Simulation summary

compound	symmetry	case	experimental value	method	remark	result
Ba2ZrHfO6	P4/mmm	-	-	revTPSS	doubtful: it includes the strain energy of another functional's geometry	heat of formation -3.37 eV atom⁻¹
NaTl-type LiCd	Fd-3m	-	-	rVV10	-	electronic density of states near the Fermi level (within about 0.2 eV) 0.345 states/eV per atom; average Fermi velocity 9.980 10⁵ m/s; G_H 13.19 GPa; polycrystalline Young's modulus (Hill) 35.22 GPa; single-crystal elastic constant C11 40.28 GPa; single-crystal elastic constant C12 33.43 GPa
CaZn3O4	Amm2	-1% biaxial strain in the (010) plane	-	DFT (LDA)	-	mean atomic volume 12.9 Å³ per atom
ZnMnSeS	P3m1	ε_biax = -1.6% in the (0001) plane	-	MACE-MPA-0 (machine-learned potential)	-	mean atomic volume 22.7 Å³ per atom
hexagonal Pt2Si	-	-	Pt2Si (I4/mmm): formation enthalpy -190 kJ/mol, or -0.64 eV/atom (298.15 K, calorimetry)	DFT-r2SCAN	doubtful: it includes the strain energy of another functional's geometry	heat of formation -0.64 eV atom⁻¹
BaSnHf2O6	P4/mmm	-	-	SevenNet-l3i5 (machine-learned potential)	-	lowest q = 0 optical phonon frequency ν_opt (minus sign if imaginary) -126.3 cm⁻¹
InGaS2	-	2D slab	-	PET-MAD-S 1.6+D3(BJ) (machine-learned potential)	without LO-TO splitting	highest optical phonon frequency at Γ 335 cm⁻¹
Al2TeSe	R3m	-	-	revPBE+D3(BJ)	-	orientationally averaged effective hole mass (harmonic average) 0.309 m_0